Al2Ir3Mo in No. 123
functional: LDA
D(E) averaged from about 0.4 eV below to about 0.4 eV above E_F: 0.331 states/eV per atom

ZnMn3C in No. 221
functional: LDA
D(E) averaged from about 0.4 eV below to about 0.4 eV above E_F: 1.147 states/eV per atom
spin polarisation near the Fermi level: -3.53 %
highest spin moment of any atom: 1.356 μ_B
experiment: ordered moment 1.3 μB (powder, for Mn, 295 K, neutron diffraction)

Rh10SnPb in C2/m, -1% uniaxial strain along [100]
functional: GGA-PBEsol
D(E) averaged from about 0.4 eV below to about 0.4 eV above E_F: 1.223 states/eV per atom
strain energy E_s: 0.944 meV atom⁻¹
longitudinal stress in uniaxial tension (+) or compression (−): -2.175 GPa

AlSe in No. 71
functional: LDA
D(E) averaged from about 0.4 eV below to about 0.4 eV above E_F: 0.396 states/eV per atom